Calculated properties

Calculations on NbPd6Au (P4/mmm) with r2SCAN yield a volume per atom of 15 Å³/atom.
Calculations on Hf$_4$IrNi (#97) with r2SCAN yield a volume per atom of 19 Å³/atom.
Calculations on AlCaRh (#62) (spin-orbit: if heavy) with linear response in r2SCAN yield a λ$_{ep}$ (r2SCAN, with any SOC correction) of 0.38.
Calculations on HfNZr (#156) with r2SCAN yield a crystallographic density D$_x$ of 9.85 g/cm^3, an energy above the convex hull of competing phases of 20 meV atom⁻¹, a cohesive energy (E$_{coh}$) of 6.96 eV per atom and a Fermi-level density of states of 0.82 per eV per atom.
With r2SCAN, we obtain for MgP$_4$ (#14) a volume per atom of 20 Å³/atom. Experimentally, it has a volume of 19.46 Å³/atom (diffraction).
With HSE06, we obtain for CuIn2AsTe2 (Cm) a theoretical band gap of 0.6 eV.
Calculations on Bi$_6$O$_8$S (#148) with r2SCANh, of the electrons alone, at long wavelengths yield a double refraction of 0.029 and a real part of the refractive index of 2.407.
Calculations on GeSe$_2$ (#43) with HSE06 yield a theoretical min. direct gap of 2.59 eV. In the lab, GeSe2 (P21/c) shows a band gap of 2.5 eV (crystalline).
With r2SCAN+U, we obtain for α-MnMoO$_4$ (010) (#12) a surface energy σ of 0.4 J m⁻².
Calculations on Ag$_2$GeHgS$_2$Se$_2$ (#31) with HSE06 yield a theoretical band gap of 0.8 eV.
With r2SCAN, we obtain for D019 AlLa$_3$ a modulus of elasticity in shear of 21 GPa and an E-modulus of 52 GPa.
With r2SCAN, we obtain for SrGa2(SeO3)4 (P-1) a volume per atom of 14 Å³/atom.
Calculations on Cd$_2$HgSe$_3$ (#9) with derived from AMSET without the carriers' screening of phonons (r2SCAN's bands fitted to HSE06's, with spin-orbit coupling), and from the phonons' Boltzmann equation (r2SCAN+rVV10) yield a ZT_max (p-type, T = 300 K, calculated κ$_{ph}$) of 0.195.
With r2SCAN, we obtain for the (111) face of calcium ferrite (CaFe$_2$O$_4$) (remark: perhaps lowered by a distortion) a surface energy σ of 1.1 J m⁻².
With derived from AMSET without the carriers' screening of phonons (r2SCAN's bands fitted to HSE06's, with spin-orbit coupling), and from the phonons' Boltzmann equation (r2SCAN), we obtain for AlAsSeZn (#160) a maximum n-type thermoelectric figure of merit at 900 K (κ$_L$ scaled from 300 K) of 0.222.
Calculations on Bi$_6$O$_{12}$Os (1-10) (#2) with r2SCAN yield an ionization energy of 3.9 eV.
With r2SCAN, we obtain for Ge$_2$LaRu (111) (#11) a surface energy σ of 1.1 J m⁻².
Calculations on the (100) surface of Li3PaO4 (I4/mmm) with r2SCAN yield a surface energy σ of 0.8 J m⁻².
With Boltzmann equation in PET-MAD, on a structure that the potential relaxed and DFT didn't, we obtain for CCaO$_3$ (#167) (temperature: 300) an average κ$_L$ at 300 K (MLIP, BTE) of 3.55 W/mK, a phonon thermal conductivity in the direction of highest conductivity at 300 K from Boltzmann transport calculations with an ML potential of 3.74 W/mK, a LTC in the most thermally resistive direction at 300 K from the phonon Boltzmann equation with MLIP force constants of 3.46 W/mK, a lattice thermal conductivity anisotropy ratio κ$_{max}$/κ$_{min}$ at 300 K (BTE, machine-learned potential) of 1.08, an average lattice thermal conductivity without isotope scattering at 300 K from the Boltzmann transport equation with a machine-learned interatomic potential of 3.57 W/mK and an average phonon linewidth-to-frequency ratio at 300 K from the Boltzmann transport equation with a machine-learned interatomic potential of 4.01 %. In experiments on it, the thermal conductivity is 3.57 W/(m K) (calcite, polycrystal, 298 K, average over crystal orientations).
Calculations on KPb$_4$Se$_5$ (#87) with r2SCAN, from the Fermi surface yield a mean plasma frequency of 2.27 eV.
With HSE06, we obtain for GePSc$_2$ (#63) a crystallographic density D$_x$ of 4.24 g/cm^3 and an energy above the convex hull of competing phases of 8 meV atom⁻¹.
With HSE06, we obtain for AgRbS$_3$Zr (#63) a theoretical band gap of 1.6 eV.
With a photodiode's simulation (drift-diffusion, with HSE06's gap and carriers and r2SCAN+rVV10's spectrum), we obtain for InSe$_3$Y (#62) (wavelength: 850, thickness: 600, diameter: 5, bias: 1.2, gap: HSE06, bands: hse06) a bandwidth (BW) as a photodiode of 3.29 GHz, a quantum efficiency at a wavelength of 850 nm of 22 %, an efficiency-bandwidth product of 0.73 GHz and a saturation photocurrent density of 1876.7 A/cm².
Calculations on C$_3$Ta$_2$Zr$_2$ (#12) with a learned potential, harmonic, on a structure that the potential relaxed and DFT didn't yield a frequency of the softest zone-centre optic mode with a machine-learning interatomic potential (negative when imaginary) of 132 cm-1, a highest Γ-point phonon frequency without LO-TO splitting (machine-learning potential) of 716 cm-1, a lowest phonon frequency at cell-doubling wavevectors from a machine-learning potential (negative if imaginary) of 76 cm-1, a largest imaginary phonon frequency from a machine-learning potential (given as negative, 0 if none) of 0 cm-1, a phonon ω$_{max}$ (MLIP) of 716 cm-1 and an average phonon frequency from a machine-learning interatomic potential of 368 cm-1.
With a calculation of effective masses (r2SCAN on HSE06's structure, without spin-orbit coupling), we obtain for ordered CdTe$_{0.25}$S$_{0.75}$ (#160) (remark: or more) an effective hole mass m$_h$* along the direction of largest mass of 50 mₑ.
Calculations on C16 NiZr$_2$ (111) (no spin) with r2SCAN yield a workfunction of 3.7 eV.
Calculations on As$_4$Ca$_3$Ge$_2$ (#14) with r2SCAN yield a r2SCAN electronic dielectric constant of 10.37.
With vdW-DF3-opt2, we obtain for ordered Mg$_{0.8}$Zn$_{0.2}$O (#87) a magnetization M of 0.0 μB per atom.
With r2SCAN, we obtain for tistarite (O$_3$Ti$_2$) a crystallographic density D$_x$ of 4.63 g/cm^3, an energy above the convex hull of competing phases of -21 meV atom⁻¹, a cohesive energy (E$_{coh}$) of 6.74 eV per atom and a Fermi-level density of states of 0.22 per eV per atom. Experimentally, O3Ti2 (R-3c) has a density of 4.49 g/cm³ (corundum) and a cohesive energy of 6.666 eV per atom.
Calculations on Mg3CdS4 (P-43m) with r2SCAN yield a BTE-calculated LTC along the a axis at 300 K using r2SCAN of 12.86 W/mK, a b-axis κ$_l$ at T = 300 K obtained by solving the BTE with the r²SCAN functional of 12.86 W/mK, a lattice thermal conductivity κ$_L$ in the c direction at 300 K from the phonon BTE with the r2SCAN functional of 12.86 W/mK, a cutoff MFP giving half of the total lattice thermal conductivity at 300 K by the BTE with the r2SCAN meta-GGA of 95.3 nm, a κ$_L$ (avg., isotopically pure, 300 K, r2SCAN-BTE) of 13.30 W/mK and a 4ph scattering rate Γ$_{4ph}$ normalised by the total rate for heat-carrying modes at 300 K (BTE with r2SCAN force constants) of 10.6 %.
Calculations on BZr (#166) with optB86b-vdW yield a crystallographic density D$_x$ of 6.16 g/cm^3, an energy above the convex hull of competing phases of 47 meV atom⁻¹ and a Fermi-level density of states of 0.33 per eV per atom. In the lab, BZr (cubic, Fm-3m) shows a density of 6.7 g/cm³ (theoretical density).
Calculations on NdS$_4$Tl$_5$ (#12) with HSEsol yield a formation energy of -0.8 eV per atom.